{"compound": "MnTe", "space_group": "F-43m", "method": "r²SCAN+rVV10", "largest atomic magnetic moment [Bohr magnetons]": 4.34, "magnetization [T]": 0.00, "E(lowest non-FM order) − E(FM) [meV per magnetic atom]": -110, "lab value": "MnTe (hexagonal NiAs type, P63/mmc): ordered moment 4.8 μB (for Mn, neutron diffraction)"}
{"compound": "FeCo₂Ge₂", "space_group": "Pmma", "method": "r²SCAN", "remark": "the magnetic order is undecided", "largest atomic magnetic moment [Bohr magnetons]": 2.75, "magnetization [T]": 0.67, "modulus of the electron spin polarization P(EF) [%]": 46, "E(lowest non-FM order) − E(FM) [meV per magnetic atom]": 3}
{"compound": "BaTiSb", "space_group": "P4/nmm", "method": "r²SCAN", "largest atomic magnetic moment [Bohr magnetons]": 1.04, "magnetization [T]": 0.10, "modulus of the electron spin polarization P(EF) [%]": 11, "E(lowest non-FM order) − E(FM) [meV per magnetic atom]": 37}
{"compound": "NiMn4O5", "space_group": "I4/m", "method": "r²SCAN+U", "largest atomic magnetic moment [Bohr magnetons]": 4.22, "magnetization [T]": 0.00, "E(lowest non-FM order) − E(FM) [meV per magnetic atom]": -76}
{"compound": "Ni5O4S", "space_group": "P63/mmc", "method": "r²SCAN", "largest atomic magnetic moment [Bohr magnetons]": 1.58, "magnetization [T]": 0.00, "E(lowest non-FM order) − E(FM) [meV per magnetic atom]": -220}
{"compound": "Fe₂CoBe", "space_group": "F-43m", "method": "r²SCAN", "largest atomic magnetic moment [Bohr magnetons]": 2.61, "magnetization [T]": 1.78, "modulus of the electron spin polarization P(EF) [%]": 55, "E(lowest non-FM order) − E(FM) [meV per magnetic atom]": 108}
{"compound": "AlNb3O8", "space_group": "P-4m2", "method": "r²SCAN", "remark": "the magnetic order is undecided", "largest atomic magnetic moment [Bohr magnetons]": 0.54, "magnetization [T]": 0.11, "modulus of the electron spin polarization P(EF) [%]": 66, "E(lowest non-FM order) − E(FM) [meV per magnetic atom]": 2.1}
{"compound": "HfTiTe", "space_group": "P4/nmm", "method": "r²SCAN+D4", "remark": "the magnetic order is undecided", "largest atomic magnetic moment [Bohr magnetons]": 0.34, "magnetization [T]": 0.00, "modulus of the electron spin polarization P(EF) [%]": 0.00, "E(lowest non-FM order) − E(FM) [meV per magnetic atom]": -1.5}
{"compound": "FeNbO₄", "space_group": "C2/m", "method": "r²SCAN+U", "largest atomic magnetic moment [Bohr magnetons]": 3.93, "magnetization [T]": 0.00, "E(lowest non-FM order) − E(FM) [meV per magnetic atom]": -86}
{"compound": "NbCo", "space_group": "Pm-3m", "method": "r²SCAN", "largest atomic magnetic moment [Bohr magnetons]": 1.71, "magnetization [T]": 0.74, "modulus of the electron spin polarization P(EF) [%]": 25, "E(lowest non-FM order) − E(FM) [meV per magnetic atom]": 55.4}
{"compound": "Nb₄VO₅", "space_group": "P4/mmm", "method": "GGA-PBEsol", "remark": "the magnetic order is undecided", "largest atomic magnetic moment [Bohr magnetons]": 0.54, "magnetization [T]": 0.02, "modulus of the electron spin polarization P(EF) [%]": 8}
{"compound": "Nb₆V₃O₁₁", "space_group": "P1", "method": "r²SCAN+U", "largest atomic magnetic moment [Bohr magnetons]": 2.11, "magnetization [T]": 0.00, "E(lowest non-FM order) − E(FM) [meV per magnetic atom]": -141}
{"compound": "Nd₂NiO₄", "space_group": "P4₂/ncm", "method": "r²SCAN+U", "remark": "4f moments left out", "largest atomic magnetic moment [Bohr magnetons]": 1.61, "magnetization [T]": 0.00, "E(lowest non-FM order) − E(FM) [meV per magnetic atom]": -119, "lab value": "ordered moment 3.2 μB (low-temperature tetragonal (LTT) Ruddlesden-Popper, powder, for Nd, 1.5 K, earlier experiment)"}
{"compound": "Nb2VO6", "space_group": "P42/mnm", "method": "r²SCAN+U+rVV10", "largest atomic magnetic moment [Bohr magnetons]": 2.01, "magnetization [T]": 0.00, "E(lowest non-FM order) − E(FM) [meV per magnetic atom]": -14}
{"compound": "FeBe₃Al₂", "space_group": "P6₃/mmc", "method": "r²SCAN", "largest atomic magnetic moment [Bohr magnetons]": 0.96, "magnetization [T]": 0.00, "modulus of the electron spin polarization P(EF) [%]": 0.00, "E(lowest non-FM order) − E(FM) [meV per magnetic atom]": -19}
{"compound": "Gd3RuO7", "space_group": "Cmc21", "method": "r²SCAN", "remark": "the magnetic order is undecided", "largest atomic magnetic moment [Bohr magnetons]": 6.87, "magnetization [T]": 0.56, "E(lowest non-FM order) − E(FM) [meV per magnetic atom]": -12}
{"compound": "PtCr2Se6", "space_group": "P-31m", "method": "r²SCAN+rVV10", "largest atomic magnetic moment [Bohr magnetons]": 2.72, "magnetization [T]": 0.31, "modulus of the electron spin polarization P(EF) [%]": 32, "E(lowest non-FM order) − E(FM) [meV per magnetic atom]": 7}
{"compound": "K₂FeGeO₄", "space_group": "C222₁", "method": "r²SCAN+U", "largest atomic magnetic moment [Bohr magnetons]": 3.29, "magnetization [T]": 0.00, "E(lowest non-FM order) − E(FM) [meV per magnetic atom]": -1}
{"compound": "ScMnPd₂", "space_group": "P4/mmm", "method": "r²SCAN", "largest atomic magnetic moment [Bohr magnetons]": 4.07, "magnetization [T]": 0.00, "modulus of the electron spin polarization P(EF) [%]": 0.00, "E(lowest non-FM order) − E(FM) [meV per magnetic atom]": -11}
{"compound": "V2WSe3S3", "space_group": "P63cm", "method": "r²SCAN+rVV10", "largest atomic magnetic moment [Bohr magnetons]": 0.95, "magnetization [T]": 0.00, "E(lowest non-FM order) − E(FM) [meV per magnetic atom]": -23}
{"compound": "Y₃Cu₈MgO₁₆", "space_group": "P1", "method": "r²SCAN+U", "remark": "the magnetic order is undecided", "largest atomic magnetic moment [Bohr magnetons]": 0.63, "magnetization [T]": 0.04, "E(lowest non-FM order) − E(FM) [meV per magnetic atom]": -2}
{"compound": "V₂WO₆", "space_group": "P-31m", "method": "r²SCAN+U", "remark": "the magnetic order is undecided", "largest atomic magnetic moment [Bohr magnetons]": 1.44, "magnetization [T]": 0.00, "lab value": "V2WO6 (P42/mnm): ordered moment 0.9 μB (for V, neutron powder diffraction)"}
{"compound": "Cu₂PaTe₃", "space_group": "Cmcm", "method": "vdW-DF-cx", "remark": "the magnetic order is undecided", "largest atomic magnetic moment [Bohr magnetons]": 0.86, "magnetization [T]": 0.08, "modulus of the electron spin polarization P(EF) [%]": 87, "E(lowest non-FM order) − E(FM) [meV per magnetic atom]": 4}
{"compound": "Fe2AlGe2", "space_group": "P-4c2", "method": "r²SCAN", "largest atomic magnetic moment [Bohr magnetons]": 2.14, "magnetization [T]": 0.07, "modulus of the electron spin polarization P(EF) [%]": 13}
{"compound": "Mn₂AlB₂ MAB phase", "method": "GGA-PBEsol", "largest atomic magnetic moment [Bohr magnetons]": 0.62, "magnetization [T]": 0.00, "modulus of the electron spin polarization P(EF) [%]": 0.00, "E(lowest non-FM order) − E(FM) [meV per magnetic atom]": -18, "lab value": "ordered moment 0.71 μB (for Mn, 1.6 K, neutron powder diffraction)"}
{"compound": "Nd₃WCr₂B₁₂", "space_group": "Cmmm", "method": "r²SCAN", "remark": "4f moments left out", "largest atomic magnetic moment [Bohr magnetons]": 1.87, "magnetization [T]": 0.00, "modulus of the electron spin polarization P(EF) [%]": 0.00, "E(lowest non-FM order) − E(FM) [meV per magnetic atom]": -276}
{"compound": "CrVO2(OH)2", "space_group": "P21/c", "method": "r²SCAN+rVV10", "largest atomic magnetic moment [Bohr magnetons]": 2.39, "magnetization [T]": 0.19, "E(lowest non-FM order) − E(FM) [meV per magnetic atom]": -19}
{"compound": "PbY2Mn3Te14", "space_group": "P4mm", "method": "r²SCAN+rVV10", "largest atomic magnetic moment [Bohr magnetons]": 4.45, "magnetization [T]": 0.09, "modulus of the electron spin polarization P(EF) [%]": 14, "E(lowest non-FM order) − E(FM) [meV per magnetic atom]": -263}
{"compound": "VW₆O₁₂", "space_group": "R-3", "method": "r²SCAN", "largest atomic magnetic moment [Bohr magnetons]": 1.85, "magnetization [T]": 0.00, "E(lowest non-FM order) − E(FM) [meV per magnetic atom]": -3}
{"compound": "MgSc₃CrZr₃N₈", "space_group": "Pmmm", "method": "r²SCAN", "largest atomic magnetic moment [Bohr magnetons]": 2.60, "magnetization [T]": 0.00, "modulus of the electron spin polarization P(EF) [%]": 0.00, "E(lowest non-FM order) − E(FM) [meV per magnetic atom]": -10}
{"compound": "Ti6Fe6H", "space_group": "P4/mmm", "method": "r²SCAN", "largest atomic magnetic moment [Bohr magnetons]": 2.03, "magnetization [T]": 0.26, "modulus of the electron spin polarization P(EF) [%]": 1}
{"compound": "lepidocrocite (FeO(OH))", "space_group": "Cmc2₁", "method": "r²SCAN+U+rVV10", "largest atomic magnetic moment [Bohr magnetons]": 3.97, "magnetization [T]": 0.00, "E(lowest non-FM order) − E(FM) [meV per magnetic atom]": -106, "lab value": "FeO(OH) (Pnma): ordered moment 3.64 μB (for Fe, 64.8 K, neutron powder diffraction); FeO(OH) (goethite, Pnma): saturation magnetisation 0.0025 T (weak moment from uncompensated spins at vacancies)"}